DFT results

BaAu₂Al₂ (P4/nmm) was studied in r²SCAN, where its unit-cell parameter a equals 4.617 Å, its c equals 10.63 Å, its calculated density equals 8.572 g/cm3, its mean NN distance equals 2.822 Å, its minimum first-shell distance around Au equals 2.636 Å and its largest Au–ligand distance in the first coordination shell equals 2.721 Å.
Within r²SCAN+D3(BJ), C₁₄H₄S₁₂ (P1̄) (-3% (001) biaxial strain) is found to have a unit-cell parameter a of 5.973 Å, a unit cell dimension b of 6.191 Å, a c of 12.37 Å, a calculated density of 2.107 g/cm3, a mean NN distance of 1.436 Å and a minimum first-shell distance around H of 1.083 Å.
ZrPo (P6₃/mmc) (uniaxial [11̄00] strain of +1%) was studied in r²SCAN, where its unit-cell parameter a equals 3.860 Å, its c equals 8.193 Å, its calculated density equals 9.496 g/cm3, its mean NN distance equals 3.020 Å, its minimum first-shell distance around Zr equals 3.020 Å and its largest Zr–ligand distance in the first coordination shell equals 3.024 Å. Measurements on unstrained ZrPo (NiAs type, P63/mmc) find a = 4.031, c = 6.907 Å (298 K).
CoPdNi (Imm2) was studied in PBEsol, where its unit-cell parameter a equals 2.590 Å, its unit cell dimension b equals 3.538 Å, its c equals 7.799 Å, its calculated density equals 10.41 g/cm3, its mean NN distance equals 2.502 Å and its minimum first-shell distance around Co equals 2.487 Å.
Within r²SCAN, Ga₅Al₃As₈ (Cm) (at a pressure of 2 GPa) is found to have a unit-cell parameter a of 27.02 Å, a unit cell dimension b of 3.966 Å, a c of 6.862 Å, a calculated density of 4.804 g/cm3, a mean NN distance of 2.432 Å and a minimum first-shell distance around As of 2.429 Å.
CCl2F2 (Fdd2) was studied in r²SCAN+D3(BJ) (remark: doubtful), where its unit-cell parameter a equals 10.06 Å. Experimentally, it has a = 10.168, b = 14.964, c = 5.1 Å (1.5 K, powder neutron diffraction, on the paper's own axes).
Within r²SCAN, AgCuPdSn (Pmmm) is found to have a unit-cell parameter a of 3.748 Å, a unit cell dimension b of 4.086 Å, a c of 4.240 Å, a calculated density of 10.14 g/cm3 and a mean NN distance of 2.772 Å.
Within r²SCAN, V₃Zn₂ (I4/mmm) is found to have a unit-cell parameter a of 2.531 Å, a c of 20.87 Å, a calculated density of 7.044 g/cm3, a mean NN distance of 2.531 Å, a minimum first-shell distance around V of 2.531 Å and a largest V–ligand distance in the first coordination shell of 2.762 Å.
Within r²SCAN, bcc yttrium (Im3̄m) (at a pressure of 2 GPa) is found to have a unit-cell parameter a of 4.001 Å, a calculated density of 4.609 g/cm3, a mean NN distance of 3.465 Å and a mean Y-site bond distance (CN = 8) of 3.465 Å. When Y (β, bcc, Im-3m) at ambient pressure is measured, a = 4.11 Å and the density is 4.254 g/cm³ (high-temperature phase, actual measurement temperature unclear).
Na₄BiCo₃O₈ (R3̄m) was studied in PBE+U, where its unit-cell parameter a equals 6.306 Å and its c equals 16.30 Å.
Within PBEsol, PdFe₂Te₄ (C2/m) (parallel (FM) spin order) is found to have a unit-cell parameter a of 13.03 Å, a unit cell dimension b of 3.880 Å, a c of 6.484 Å, a calculated density of 8.408 g/cm3 and a mean NN distance of 2.576 Å.
B₄N₃As (Amm2) was studied in r²SCAN, where its unit-cell parameter a equals 2.776 Å, its unit cell dimension b equals 5.661 Å, its c equals 7.963 Å, its calculated density equals 4.252 g/cm3 and its mean NN distance equals 1.648 Å.
Within r²SCAN, V₄CoNi₃Si₄ (Pmm2) (at a pressure of 8 GPa) is found to have a unit-cell parameter a of 3.754 Å, a unit cell dimension b of 3.758 Å, a c of 10.93 Å, a calculated density of 5.933 g/cm3, a mean NN distance of 2.281 Å and a minimum first-shell distance around V of 2.262 Å.
Within r²SCAN, TiMo₂Cu (P4mm) is found to have a unit-cell parameter a of 3.181 Å, a c of 5.866 Å, a calculated density of 8.483 g/cm3 and a mean NN distance of 2.645 Å.
In₆Al₃GaP₁₀ (Pm) was studied in HSE06, where its unit-cell parameter a equals 7.009 Å, its unit cell dimension b equals 4.048 Å, its c equals 16.72 Å, its calculated density equals 4.062 g/cm3, its mean NN distance equals 2.436 Å and its angle between the a and c axes of the conventional cell equals 98.03 deg.
Within r²SCAN, Ba₃Nb₂SnO₉ (P3̄m1) is found to have a unit-cell parameter a of 5.826 Å, a c of 7.123 Å, a calculated density of 6.824 g/cm3, a mean NN distance of 2.220 Å, a minimum first-shell distance around Sn of 2.071 Å and a largest Sn–ligand distance in the first coordination shell of 2.071 Å.
α-mercury(II) sulfide (at a pressure of 2 GPa) was studied in HSE06+D3, where its unit-cell parameter a equals 4.113 Å, its c equals 9.409 Å, its calculated density equals 8.409 g/cm3, its mean NN distance equals 2.385 Å, its minimum first-shell distance around S equals 2.385 Å and its largest S–ligand distance in the first coordination shell equals 2.385 Å. When HgS (cinnabar, P3121) at ambient pressure is measured, a = 4.15, c = 9.5 Å and the density is 8.1 g/cm³.
Zr₂Fe₂GeSb (I4̄2d) (ferromagnetic (001) planes stacked antiferromagnetically) was studied in r²SCAN, where its unit-cell parameter a equals 6.109 Å, its c equals 12.16 Å, its calculated density equals 7.152 g/cm3 and its mean NN distance equals 2.607 Å.
Na2CuSbS4 (Amm2) (+3% biaxial strain in the (001) plane) was studied in r²SCAN, where its unit-cell parameter a equals 4.382 Å, its unit cell dimension b equals 8.011 Å, its c equals 11.58 Å, its calculated density equals 2.937 g/cm3, its mean NN distance equals 2.459 Å and its minimum first-shell distance around Cu equals 2.322 Å.
Within r²SCAN, In₃AlN₃As (Pm) (-2.4% (100) biaxial strain) is found to have a unit-cell parameter a of 5.964 Å, a unit cell dimension b of 3.581 Å, a c of 6.129 Å, a calculated density of 6.198 g/cm3, a mean NN distance of 2.074 Å and a minimum first-shell distance around As of 2.351 Å.
Within r²SCAN, CuPt-ordered Ga₂PAs (at a pressure of 2 GPa) is found to have a unit-cell parameter a of 3.898 Å, a c of 19.11 Å, a calculated density of 4.861 g/cm3, a mean NN distance of 2.365 Å, a minimum first-shell distance around As of 2.405 Å and a largest As–ligand distance in the first coordination shell of 2.432 Å.
Within r²SCAN+rVV10, W₂MoVTe₈ (P3m1) is found to have a unit-cell parameter a of 3.560 Å, a c of 28.34 Å, a calculated density of 8.197 g/cm3, a mean NN distance of 2.721 Å, a minimum first-shell distance around Mo of 2.727 Å and a largest Mo–ligand distance in the first coordination shell of 2.727 Å.
Hg₂Mg₅S₄Se₃ (R3m) was studied in HSE06, where its unit-cell parameter a equals 4.147 Å, its c equals 70.82 Å, its calculated density equals 4.194 g/cm3, its mean NN distance equals 2.513 Å, its minimum first-shell distance around S equals 2.445 Å and its largest S–ligand distance in the first coordination shell equals 2.570 Å.
Within r²SCAN, Au₂Pb₅ (R3̄m) (at a pressure of 1 GPa) is found to have a unit-cell parameter a of 4.737 Å, a c of 31.01 Å, a calculated density of 11.82 g/cm3, a mean NN distance of 2.973 Å, a minimum first-shell distance around Pb of 2.916 Å and a largest Pb–ligand distance in the first coordination shell of 3.573 Å.
Ga₂AlN₃ (C222) was studied in r²SCAN, where its unit-cell parameter a equals 4.461 Å, its unit cell dimension b equals 13.38 Å, its c equals 4.457 Å, its calculated density equals 5.205 g/cm3 and its mean NN distance equals 1.910 Å.
Within PBEsol, CaCoNiGe2 (I-4m2) is found to have a unit-cell parameter a of 3.963 Å, a c of 10.12 Å, a calculated density of 6.331 g/cm3, a mean NN distance of 2.479 Å, a minimum first-shell distance around Ca of 3.095 Å and a largest Ca–ligand distance in the first coordination shell of 3.213 Å.
Nb₃Si₅C₈ (P3m1) was studied in r²SCAN, where its unit-cell parameter a equals 3.183 Å, its c equals 21.60 Å, its calculated density equals 4.516 g/cm3, its mean NN distance equals 1.937 Å, its minimum first-shell distance around Nb equals 2.029 Å and its largest Nb–ligand distance in the first coordination shell equals 2.213 Å.
AgSeO₃ (P2₁/m) was studied in PBEsol, where its unit-cell parameter a equals 5.199 Å, its unit cell dimension b equals 7.061 Å, its c equals 6.745 Å, its calculated density equals 6.430 g/cm3, its mean NN distance equals 1.891 Å and its angle between the a and c axes of the conventional cell equals 101.5 deg.
Al₅Sb₃Te₃ (Pmm2) (+1.5% (001) biaxial strain) was studied in HSE06, where its unit-cell parameter a equals 4.355 Å, its unit cell dimension b equals 13.07 Å, its c equals 6.082 Å, its calculated density equals 4.236 g/cm3, its mean NN distance equals 2.634 Å and its minimum first-shell distance around Te equals 2.566 Å.
Within HSE06+D3, Zr₂TiS₄Se₂ (P3m1) is found to have a unit-cell parameter a of 3.618 Å, a c of 18.14 Å, a calculated density of 4.170 g/cm3, a mean NN distance of 2.539 Å, a minimum first-shell distance around Se of 2.664 Å and a largest Se–ligand distance in the first coordination shell of 2.664 Å.
Cs₄RbAuO₂Se (P4/mmm) was studied in r²SCAN, where its unit-cell parameter a equals 5.924 Å, its c equals 9.410 Å, its calculated density equals 4.652 g/cm3 and its mean NN distance equals 2.716 Å.
InB₇P₆As₂ (P3m1) (-1.6% (0001) biaxial strain) was studied in r²SCAN+D3(BJ), where its unit-cell parameter a equals 3.125 Å, its c equals 24.87 Å, its calculated density equals 4.153 g/cm3, its mean NN distance equals 1.993 Å, its minimum first-shell distance around P equals 1.924 Å and its largest P–ligand distance in the first coordination shell equals 1.971 Å.